Formula  Symmetry  Case  Method  Remark  Result  lab value
trigonal PbCdSnS3  P3m1  -  HSE06 hybrid DFT  -  calculated largest energy gap near the Fermi level 0.934 eV; calculated ε(lowest unoccupied) − ε(highest occupied) 0.934 eV  -
cubic BaY2O4 (barium yttrium oxide)  Fd-3m  -  HSE06 hybrid DFT  -  calculated largest energy gap near the Fermi level 4.814 eV; calculated ε(lowest unoccupied) − ε(highest occupied) 4.814 eV  -
orthorhombic K2NaFeO3  Cmme  -  mTASK  -  calculated largest energy gap near the Fermi level 3.728 eV; calculated ε(lowest unoccupied) − ε(highest occupied) 3.728 eV  -
tetragonal Ga3NP2  I-4m2  neutral P-site vacancy, 30-atom cell  WC  -  calculated largest energy gap near the Fermi level 0.463 eV; calculated ε(lowest unoccupied) − ε(highest occupied) 0.000 eV  -
monoclinic ordered Mg0.25Cd0.5Hg0.25S  Pm  -  HSE06 hybrid DFT  -  calculated largest energy gap near the Fermi level 2.070 eV; calculated ε(lowest unoccupied) − ε(highest occupied) 2.070 eV  -
monoclinic ordered PbS0.2Se0.4Te0.4  Cm  -  HSE06 hybrid DFT  doubtful: the k-mesh, or the interpolation on it, may be too coarse  calculated largest energy gap near the Fermi level 1.231 eV; calculated ε(lowest unoccupied) − ε(highest occupied) 1.231 eV  -
β-bismuth tantalate  -  As at the Bi position (site 1 of 2), 1 in 4  TASK  -  calculated largest energy gap near the Fermi level 3.934 eV; calculated ε(lowest unoccupied) − ε(highest occupied) 3.934 eV  undoped BiTaO4 (P-1): band gap = 2.77 eV (powder, UV-visible diffuse reflectance)
orthorhombic ordered Ga0.125Al0.875N  Amm2  neutral Ga-on-Al antisite defect (site 5 of 5), 64-atom cell  HSE12s  -  calculated largest energy gap near the Fermi level 4.451 eV; calculated ε(lowest unoccupied) − ε(highest occupied) 4.451 eV  -
MgCdSTe  I212121  P substituting for S, 1 in 8  r²SCAN+D3(BJ)  -  calculated largest energy gap near the Fermi level 1.662 eV; calculated ε(lowest unoccupied) − ε(highest occupied) 0.000 eV  -
wurtzite magnesium telluride  P63mc  W at the Mg position, 1 in 36  DFT-LDA  doubtful  calculated largest energy gap near the Fermi level 1.030 eV  undoped MgTe (β, wurtzite, P63mc): band gap = 3.49 eV (direct)
K2TlAsCl6  R3  neutral Tl interstitial, 30-atom cell  DD-r²SCANH  -  calculated largest energy gap near the Fermi level 2.558 eV; calculated ε(lowest unoccupied) − ε(highest occupied) 0.000 eV; total spin moment m_s of the cell 1 μB; largest atomic spin magnetic moment 0.428 μB  -
monoclinic CsLiMgS2  C2/m  -  r2SCAN meta-GGA  -  calculated largest energy gap near the Fermi level 3.804 eV; calculated ε(lowest unoccupied) − ε(highest occupied) 3.804 eV  -